Computed values

Crystal; Space group; System; Theory; Remark; Result; lab value
antimony selenide (Sb2Se3); P2_1/m; (0 1 0) face, 8.0 Å film; GGA-PBEsol; -; γ_surf 0.27 J/m²; -
Ca3YNi8; Cm; neutral Y-on-Ca antisite (next to 3 Ca, 12 Ni and 1 Y), 36-atom cell; SOGGA; -; density of states N(E) averaged over approximately EF ± 0.4 eV 0.860 states/eV per atom; -
Ni3Sb2As2; P2_1/c; -; PET-OMat-S (machine-learned potential); -; "Hill-averaged shear modulus GH 39.79 GPa; Young's modulus (Voigt–Reuss–Hill average) 105.5 GPa; Poisson's ratio (Voigt–Reuss–Hill average) 0.326; longitudinal sound speed in the polycrystalline material 4.463 km s⁻¹; transverse elastic wave velocity in the polycrystal 2.266 km s⁻¹; Debye temperature from elastic constants 291.6 K"; -
Ga6AlAsSb6; R3m; neutral vacant antimony site (VSb) (site 1 of 6), 42-atom cell, from the pure elements; GAM; doubtful: it includes the strain energy of another functional's geometry; defect formation energy 1.88 eV; -
HfZrTi2S8; -; two-dimensional (2D) nanosheet; HISS; -; ionization energy 7.15 eV; -
Mo2S3Te; C2/m; -; rVV10; -; B0 50 GPa; -
Y4Al2O; I4/mmm; (1 0 0) face, 4.5 Å film; r²SCAN+rVV10; -; calculated E_gap 0.00 eV; -
AgAlO2; Pna21; (100) surface, 10.7 Å film; r²SCAN; -; ionization energy 5.46 eV; -
HfZrMoRh; F-43m; -; LDA; -; density of states N(E) averaged over approximately EF ± 0.4 eV 0.846 states/eV per atom; -
TiSn2; Fddd; -; GGA-PBEsol; -; average volume per atom 21.6 A^3/atom; -
aluminum (Al); R-3m; (10-11) face, 12.2 Å film; GGA-PBEsol; -; density of states N(E) averaged over approximately EF ± 0.2 eV 0.437 states/eV per atom; -
RbSr2O6I; R-3; selenium dopant on an iodine site (SeI), 1 in 4; GGA-PBEsol; -; "total spin magnetic moment of the cell 1 Bohr magnetons; highest spin moment of any atom 0.149 Bohr magnetons"; -
TiMnFe2Ir2Al2; P-4m2; gallium dopant on an iron site (GaFe), 1 in 8; PBEsol+DMFT; -; "long-time d-shell moment in the paramagnet (maximum over sites) 3.144 Bohr magnetons; maximum instantaneous local moment of a d shell 3.390 Bohr magnetons"; -
Mo2CSi; P-6m2; -; HISS; -; calculated E_gap 0.00 eV; -
Hf6NiTe2; P31m; -; TM; -; density of states N(E) averaged over approximately EF ± 0.4 eV 0.635 states/eV per atom; -
CsCl-type PdIn; -; yttrium dopant on a palladium site (YPd), 1 in 16; GGA-PBEsol; -; substitution energy 0.97 eV; -
Nb2Cr; I4/mmm; neutral interstitial oxygen (O_i), 27-atom cell; r²SCAN; -; density of states N(E) averaged over approximately EF ± 0.4 eV 0.929 states/eV per atom; -
YFe2Ge2; I4/mmm; -; GGA-PBEsol; -; "unit-cell parameter a 3.940 Å; c 9.967 Å"; a = 3.968, c = 10.463 Å (ThCr2Si2-type tetragonal, X-ray powder diffraction refinement)
Li2AuSn2; I4_1/amd; -; r²SCAN+SOC; -; density of states N(E) averaged over approximately EF ± 0.2 eV 0.254 states/eV per atom; -
V2Cr2GaSe8; Imm2; (1 1 0) face, 5.0 Å film; GGA-PBEsol; -; E_vac − E_CBM 5.00 eV; -
strontium cobalt tungstate (Sr2CoWO6); P2_1/c; vanadium dopant on a tungsten site, 1 in 4; r²SCAN; -; "calculated maximum bandgap in the neighbourhood of the Fermi energy 0.370 eV; calculated E_LUMO − E_HOMO 0.000 eV"; -
La6RhSn2; P31m; neutral vacant lanthanum site (VLa) (12-fold site), 27-atom cell; optPBE-vdW; -; density of states N(E) averaged over approximately EF ± 0.4 eV 1.151 states/eV per atom; -
geikielite (magnesium titanate); -; -; HSE06; -; average volume per atom 10.2 A^3/atom; volume 10.25 Å³/atom (diffraction)
Ca2GaBi4; I4/mmm; neutral Ca-on-Bi antisite, 28-atom cell; SCAN; -; density of states N(E) averaged over approximately EF ± 0.4 eV 0.388 states/eV per atom; -